{"compound": "Al2B2P3Sb", "space_group": "R3m, #160", "system": "(11-20) surface plane, thickness t = 3.7 Å", "method": "HSE", "VBM depth below vacuum [eV]": 5.38}
{"compound": "BiCuO2", "space_group": "C2/m, #12", "system": "(010) surface plane, thickness t = 9.0 Å", "method": "AM05", "electron affinity (EA) [eV]": 3.23}
{"compound": "AgAlCdTe3", "space_group": "Cm, #8", "method": "r2SCAN+D4", "volume [Å3/atom]": 31.8}
{"compound": "Cd5S7Zn2", "space_group": "P1, #1", "system": "Al_Cd (site 5 of 5), 1 in every 10 substituted", "method": "r²SCAN", "a-axis lattice constant [angstrom]": 4.044, "b [angstrom]": 6.974, "c-axis lattice parameter [angstrom]": 12.26, "average distance from the impurity site to the 4 nearest atoms [angstrom]": 2.296, "atomic volume change ΔΩ/Ω0 [%]": -0.354}
{"compound": "AgCu4Zn8", "space_group": "C2/m", "method": "LDA", "near-Fermi-level density of states (DOS, window half-width ≈ 0.4 eV) [states/eV per atom]": 0.205}
{"compound": "Hf3Si2", "space_group": "P4/mbm, #127", "system": "Mo_Si, 1 in every 12 substituted", "method": "r²SCAN", "near-Fermi-level density of states (DOS, window half-width ≈ 0.4 eV) [states/eV per atom]": 0.613}
{"compound": "C4N3OZr8", "space_group": "R-3m, #166", "system": "neutral V_C (site 2 of 2), calculated in a cell of 32 atoms", "method": "r²SCAN", "near-Fermi-level density of states (DOS, window half-width ≈ 0.4 eV) [states/eV per atom]": 0.279}
{"compound": "As2Ga3Sb", "space_group": "Cmc2_1, #36", "system": "(110) surface plane, thickness t = 12.1 Å", "method": "GGA-PBEsol", "VBM depth below vacuum [eV]": 4.84}
{"compound": "lanthanum oxide bromide (LaOBr)", "space_group": "P4/nmm, #129", "system": "(101) surface plane, thickness t = 14.3 Å", "method": "HSEsol", "calculated energy gap [eV]": 4.10, "experimental value": "bulk LaOBr (P4/nmm): band gap 5.35 eV (powder, diffuse reflectance)"}
{"compound": "AlCoIrMg", "space_group": "F-43m, #216", "system": "(110) surface plane, thickness t = 4.2 Å", "method": "r2SCAN+SOC", "near-Fermi-level density of states (DOS, window half-width ≈ 0.2 eV) [states/eV per atom]": 0.525, "maximum local spin moment [μ_B]": 1.854, "maximum absolute m_orb over all atomic sites [μ_B]": 0.073}
{"compound": "ordered TiCoCuGa0.5Al0.25In0.25", "space_group": "I-42m, #121", "method": "r²SCAN", "near-Fermi-level density of states (DOS, window half-width ≈ 0.4 eV) [states/eV per atom]": 0.751, "enthalpy of mixing ΔH_mix from the P-4m2 end members Ti2Co2Cu2GaAl and Ti2Co2Cu2GaIn [meV/atom]": -2.218}
{"compound": "Hf2AlC MAX phase", "space_group": "P63/mmc", "system": "(10-10) surface, 14.0 Å film", "method": "r²SCAN", "work function φ [eV]": 3.87}